{"compound": "magnesium nitride (Mg3N2)", "space_group": "#194", "system": "(0001)-plane biaxial strain: +3%", "method": "r2SCAN", "remark": "without LO-TO splitting", "maximum zone-center phonon frequency (no LO-TO splitting) [1/cm]": 725}
{"compound": "In2AlPSb2", "space_group": "P1", "method": "r2SCAN", "unit-cell edge length a [Å]": 4.391, "b lattice parameter [Å]": 6.202, "unit-cell parameter c [Å]": 7.556, "calculated density [g/cm3]": 4.941, "mean nearest-neighbour distance [Å]": 2.543, "mean bond length at the Al site for 4-fold coordination [Å]": 2.597}
{"compound": "ScRh3", "space_group": "#194", "method": "r²SCAN+rVV10", "enthalpy of formation [eV atom⁻¹]": -0.62, "expt.": "ScRh3 (Pm-3m): formation enthalpy -206.8 kJ/mol (powder, direct synthesis calorimetry)"}
{"compound": "cadmium indium sulfide (CdIn2S4)", "space_group": "#121", "system": "[001], [100] shear strain component = +1.5%", "method": "r2SCAN", "lowest optical phonon frequency at Γ (imaginary shown as negative) [1/cm]": 67.47, "average high-frequency dielectric constant": 5.413, "mean long-wavelength refractive index": 2.327, "expt.": "unstrained CdIn2S4 (Fd-3m): refractive index 2.55; unstrained CdIn2S4 (Fd-3m): electronic permittivity 6.5"}
{"compound": "NbRh2Zn", "space_group": "P4/mmm", "method": "HISS", "lowest optical phonon frequency at Γ (imaginary shown as negative) [1/cm]": 102.1}
{"compound": "alpha-quartz silica", "method": "r2SCAN", "theoretical band gap Eg [eV]": 6.60, "expt.": "band gap 9.0 eV (quartz, approximate)"}
{"compound": "SrGaAlTe4", "space_group": "P4/nbm", "method": "r2SCAN", "remark": "doubtful", "static k value": 11.6}
{"compound": "B2 RhIn", "system": "(110)-plane biaxial strain: +0.8%", "method": "PBEsol", "remark": "without LO-TO splitting", "maximum zone-center phonon frequency (no LO-TO splitting) [1/cm]": 183}
{"compound": "CuAgB2S4", "space_group": "#82", "method": "r²SCAN+D4", "effective mass of electrons [mₑ]": 0.53}
{"compound": "Ba2CdH6", "space_group": "#164", "system": "cell parameters taken from Ba2MgH6", "method": "DD-PBE0", "theoretical band gap Eg [eV]": 2.65}
{"compound": "KNa2P", "space_group": "Fm-3m", "method": "PBEsol", "enthalpy of formation [eV atom⁻¹]": -0.28}
{"compound": "CaMgBiH", "space_group": "#129", "method": "PET-OMAD-S (machine-learned potential)", "atomic volume [A^3/atom]": 21.3}
{"compound": "BaSr2FeO5", "space_group": "#71", "method": "PBEsol+SOC", "remark": "doubtful: the k-mesh, or the interpolation on it, may be too coarse", "net magnetic moment μ [μ_B/atom]": 0.31}
{"compound": "BaAg2Sn", "space_group": "#166", "method": "r2SCAN", "density of states within about 0.2 eV of the Fermi energy [states/eV per atom]": 0.289, "average vF [10⁵ m/s]": 7.478, "direction-averaged ωp [eV]": 4.061, "intraband plasma frequency ωp (E ∥ ab) [eV]": 4.728, "ωp ∥ c [eV]": 2.184, "direction-averaged ρλ [10⁻¹⁶ Ω m²]": 24.45}
{"compound": "K2AgLiTeSe", "space_group": "#24", "method": "HSE06", "atomic volume [A^3/atom]": 28.2}
{"compound": "LuZrTi4Co6", "space_group": "#139", "method": "rMS-RPBEl", "density of states within about 0.4 eV of the Fermi energy [states/eV per atom]": 0.556, "spin polarisation near the Fermi level [%]": 50.53, "max. atomic spin moment ms [Bohr magnetons]": 1.254}